ZrGa2Al (I-4m2), (100) surface, 3.9 Å film
functional: HSE
remark: doubtful
electronic DOS in a window of about ±0.2 eV centered on the Fermi energy: 0.325 states/eV per atom

ZrTiSe4 (P2/m)
functional: r2SCAN+D3(BJ)
average volume per atom: 24 Å3/atom
experimental value: volume 23.13 Å³/atom (diffraction)

CaLaRh4In2(11-20) slab (P-6m2), t_film = 11.3 Å
functional: BEEF-vdW
electronic DOS in a window of about ±0.2 eV centered on the Fermi energy: 0.718 states/eV per atom

ordered AlP0.8Sb0.2(010) slab (Cm), t_film = 5.9 Å
functional: HSE
E_surf: 0.9 J m⁻²

AuAl (P-6m2)
functional: r²SCAN
electronic DOS in a window of about ±0.4 eV centered on the Fermi energy: 0.260 states/eV per atom

Ba2AuO2Br (R-3m), V_Br⁰ defect, cell size N_atoms = 24
functional: HSE
mean outward relaxation of the nearest neighbours around the defect: -0.004 Å
greatest distance moved by any host atom: 0.009 Å

Ta5Mo4(110) slab (I4/mmm), t_film = 13.6 Å
functional: HSE
E_vac − EF: 4.8 eV

Nb2Ru(11-20) slab (P-3m1), t_film = 6.7 Å
functional: GGA-PBEsol
E_vac − EF: 4.6 eV

Ni2CuSn4(10-11) slab (R-3m), t_film = 3.6 Å
functional: r²SCAN
E_surf: 0.8 J m⁻²

Ti4Fe5Al(110) slab (P4/mmm), t_film = 4.1 Å
functional: EAM (force field)
E_surf: 1.7 J m⁻²

MgAg3Ga3 (R-3), Mg_i⁰ defect, cell size N_atoms = 28
functional: GGA-PBEsol
electronic DOS in a window of about ±0.4 eV centered on the Fermi energy: 0.249 states/eV per atom

Pt2Zn4AlSi, (11-20)-oriented slab, roughly 10 angstroms thick, using the ordered phase's crystallographic axes
functional: GGA-PBEsol
cell parameter a: 7.234 Å
b-axis length: 7.971 Å
nearest-neighbor distance averaged over all atoms: 2.487 Å
thickness d from the bottommost to the topmost atom: 8.640 Å

Hf3TiAs4 (P3m1), (11-20) surface, 9.3 Å film
functional: r²SCAN
E_surf: 1.5 J m⁻²

MgVI4, neutral I-on-V antisite in a sheet, 36-atom cell
functional: HSE
calculated widest gap in the density of states around EF: 2.014 eV
calculated gap between the highest occupied and lowest unoccupied levels: 0.807 eV
total magnetic moment per cell: 16 μ_B
largest local magnetic moment (spin contribution): 2.820 μ_B

ordered Ga0.2Al0.8As0.4Sb0.6 (R3m), Se_Sb defect (next to 3 Al and 1 Ga), on 1 of 12 sublattice sites
functional: r²SCAN
cell parameter a: 4.216 Å
unit-cell parameter c: 51.60 Å
⟨d⟩ from the doped site to its 4 NNs: 2.600 Å
atomic volume change ΔΩ/Ω0: -0.575 %

Chevrel-phase NpMo6Se8, Ta_Mo defect, on 1 of 12 sublattice sites
functional: N12
electronic DOS in a window of about ±0.4 eV centered on the Fermi energy: 0.612 states/eV per atom
near-EF spin polarization: 43.90 %
total magnetic moment per cell: 7.484 μ_B
largest local magnetic moment (spin contribution): 3.875 μ_B